First-principles data

Crystal, Symmetry, Theory, Remark, Average volume per atom [A^3/atom], expt.
ordered Cd0.5Mg0.5Te, No. 156, DFT-PBEsol, -, 34, -
RuRh, P-6m2, PET-MAD-S 1.6 (machine-learned potential), -, 14, -
Pd5Cu2, No. 12, MEAM (force field), -, 14, -
Pt2GeSi, Pmn21, DFT-PBE, -, 16, -
ordered Mg0.25Cd0.25Zn0.5O, No. 38, PET-MAD-S 1.6 (machine-learned potential), -, 13, -
Pd12In3Pb, No. 229, MACE-MPA-0 (machine-learned potential), -, 17, -
AlIn3Ga2Sb6, P1, PET-OMAD-S (machine-learned potential), -, 32, -
niobium carbide (NbC), No. 71, PET-MAD-S 1.6 (machine-learned potential), -, 11, NbC (Fm-3m): volume 11.16 Å³/atom (diffraction)
ordered In0.5Al0.5P0.5As0.5, No. 156, DFT-PBEsol, -, 24, -
CuPt-ordered Ga0.5In0.5As, No. 160, DFT-r2SCAN, -, 26, -
Ag2PdO2, No. 71, DFT-r2SCAN, -, 14, volume 13.56 Å³/atom (diffraction)
ordered In0.4Al0.6P, No. 44, DFT-PBEsol, -, 22, -
tantalum nitride (TaN), No. 194, DFT-PBEsol, -, 11, volume 9.89 Å³/atom (diffraction)
TiMoN, I-4m2, MACE-MPA-0 (machine-learned potential), -, 12, -
Bi3SbS2Te2Se2, No. 8, optB88-vdW, -, 31, -
ordered Sn0.5Ge0.5Sb2Te4, No. 12, rev-vdW-DF2, -, 32, -
ordered In0.5Al0.5As0.5Sb0.5, No. 156, PET-OMAD-S (machine-learned potential), -, 29, -
Sn2PbHgSeTe3, Amm2, DFT-PBEsol, -, 30, -
NbIrSi, No. 62, DFT-PBEsol, -, 15, volume 14.76 Å³/atom (diffraction)
ilmenite-type NaNbO3, R-3, PET-OMat-S (machine-learned potential), -, 14, volume 12.83 Å³/atom (diffraction)
rock-salt yttrium nitride, -, DFT-PBE, -, 15, volume 14.50 Å³/atom (diffraction)
LiC6, P6/mmm, PET-OMat-S (machine-learned potential), -, 9, -
SiGe5C4, Cm, GFN1-xTB (tight binding), doubtful: it relaxed to a cell whose proportions differ from the given one's by over 8%, 14, -
SnNb2S6, No. 12, PBE+D3(BJ), -, 20, -